[GFN1-xTB (tight binding)] SnSi5 in I-4m2, at 1.5 GPa: cell volume per atom = 23.0 A^3/atom
[PET-OMat-S (machine-learned potential)] LaMgNi2Ga2 in P-3m1, at 9 GPa: cell volume per atom = 16.7 A^3/atom
[rMS-RPBEl] ordered Ba0.5Ca0.5Ag2Si2 in Cmmm: cell volume per atom = 20.5 A^3/atom
[DFT (PBEsol)] PdAgO2 in Pmmm: cell volume per atom = 13.4 A^3/atom
[rVV10] ErHBr2 in P63/mmc: cell volume per atom = 22.1 A^3/atom
[DFT-LDA] CrF6 (chromium hexafluoride) in R-3, at 4 GPa: cell volume per atom = 9.9 A^3/atom
[DFT (PBEsol)] ordered Cd0.5Mg0.5Se0.25Te0.75 in R3m: cell volume per atom = 32.0 A^3/atom
[MACE-MPA-0 (machine-learned potential)] ZnIn2SnP4 in I-42m: cell volume per atom = 25.0 A^3/atom
[optB86b-vdW] Ca3Hg2Ga in P4/mmm: cell volume per atom = 25.4 A^3/atom
[DFT (PBEsol)] ScInN2 in I41/amd, at 2.5 GPa: cell volume per atom = 11.8 A^3/atom
[DFT (PBEsol)] SrYAuS3 in Cmcm: cell volume per atom = 21.9 A^3/atom
[DFT (r2SCAN)] Ra3SrTe4 in Cmmm: cell volume per atom = 45.4 A^3/atom
[r2SCAN+SOC] Y5LiS8 in I-4: cell volume per atom = 20.5 A^3/atom
[PET-OMAD-S (machine-learned potential)] RbNa2Bi in Fm-3m: cell volume per atom = 31.8 A^3/atom
[PET-MAD-S 1.6 (machine-learned potential)] CsRbLi4Br6 in C2/m: cell volume per atom = 28.5 A^3/atom
[PET-OMAD-S (machine-learned potential)] PbO (lead(II) oxide) in Fm-3m: cell volume per atom = 17.4 A^3/atom; vs measured: PbO (P4/nmm): volume = 19.83 Å³/atom (295 K, diffraction)
[SCAN+rVV10] RuGa2 in Fddd, +0.75% biaxial strain in the (001) plane: cell volume per atom = 13.9 A^3/atom
[OFR2] NaLiCdI4 in P2/m: cell volume per atom = 32.4 A^3/atom
[PET-OMat-S (machine-learned potential)] RuAl3 in P4/nmm: cell volume per atom = 14.5 A^3/atom
[OFR2] ordered In0.75Al0.25P in R3m: cell volume per atom = 24.1 A^3/atom
[optPBE-vdW] ordered BiSeI0.25Br0.5Cl0.25 in Cm: cell volume per atom = 34.4 A^3/atom
[DFT-LDA] ordered In0.5Ga0.5N in Cm: cell volume per atom = 13.1 A^3/atom
[TPSSh] hexagonal sodium phosphide in P63/mmc: cell volume per atom = 23.6 A^3/atom; vs measured: volume = 23.32 Å³/atom (165 K, diffraction)
[rVV10] IO2F (iodyl fluoride) in Cc, +3% biaxial strain in the (010) plane: cell volume per atom = 16.5 A^3/atom